Simulation summary

Compound	Space group	System	expt.	Theory	Remark	Result
AgAuInAlS2Se2	C2	-	-	PBEsol+D3	doubtful: it includes the strain energy of another functional's geometry	formation energy per atom -0.5 eV per atom
MnFr2Cl6	Fm-3m, no. 225	-	-	hybrid DFT (HSE06)	-	formation energy per atom -1.5 eV per atom
NiY2Ge	Amm2, no. 38	-	-	DFT (r2SCAN)	-	calculated band-gap energy 0.0 eV
Ir2CoAl4	R-3m	-	-	MACE-MPA-0 (machine-learned potential)	-	elastic stiffness coefficient c44 77.49 GPa; VRH Poisson's ratio 0.289; longitudinal wave speed cL in a polycrystal 5.745 km/s; transverse sound velocity vt of the polycrystalline aggregate 3.130 km/s; Debye temperature (elastic) 425.4 K
AlIn2SbAs2	Cm, no. 8	-	-	DFT (r2SCAN)	-	formation energy per atom -0.4 eV per atom
In2PSb	R3m, no. 160	-	-	MACE-MPA-0+D3(BJ) (machine-learned potential)	-	volume per atom 30 Å3/atom
ZnPtBa	Cmcm, no. 63	-	-	DFT (r2SCAN)	-	lattice parameter a 4.429 angstrom; lattice parameter b 7.705 angstrom; lattice constant c 9.158 angstrom; density 8.453 g/cc; ⟨dNN⟩ 2.853 angstrom; average distance from Zn to its 3 nearest neighbors 2.563 angstrom
AgPtTi6	Pm-3, no. 200	-	-	WC	doubtful: the average over energy may be far from the value at the Fermi level itself, and can even change the other way	N(E) within ~0.2 eV of EF 1.213 states/eV per atom
KSbTe2	R3m, no. 160	-	-	PET-MAD-S 1.6 (machine-learned potential)	-	elastic stiffness coefficient c44 15.05 GPa; VRH Poisson's ratio 0.278; longitudinal wave speed cL in a polycrystal 3.015 km/s; transverse sound velocity vt of the polycrystalline aggregate 1.672 km/s; Debye temperature (elastic) 167.6 K
W2IrCo	Pmmm	-	-	DFT-PBEsol	-	N(E) within ~0.2 eV of EF 0.566 states/eV per atom; average Fermi velocity 4.773 10⁵ m/s; GH 147.5 GPa; Hill-averaged Young's modulus 385.8 GPa; isotropically averaged Drude plasma energy 6.041 eV; ρ0λ averaged over transport directions 8.948 10⁻¹⁶ Ω m²
InZnAgZr	P4mm, no. 99	-	-	DFT (LDA)	-	N(E) within ~0.2 eV of EF 0.457 states/eV per atom; average Fermi velocity 5.333 10⁵ m/s
alpha-SrSiO3	C2/c	+3.6% biaxial strain in the (001) plane, other dimensions held	unstrained SrSiO3 (C2/c): static permittivity = 7 (approximate value)	DFT (r2SCAN)	-	static dielectric constant κ 9
In4NSbPAs	Cm	+1.5% uniaxial strain along [010]	-	optB88-vdW	-	volume per atom 27 Å3/atom
mercury(II) selenide	P3_221, no. 154	-2.25% strain applied along the [1-100] axis	unstrained HgSe (F-43m): highest zone-centre phonon = 132 cm⁻¹ (far-infrared reflectivity)	hybrid DFT (HSE06)	without LO-TO splitting	ω_max(Γ) 237 1/cm
MoTaSe3Te	P3m1, no. 156	-	-	optB88-vdW	-	calculated band-gap energy 0.0 eV
AlKGeO4	I-4, no. 82	-	-	DFT-PBEsol	-	bulk modulus B0 51 GPa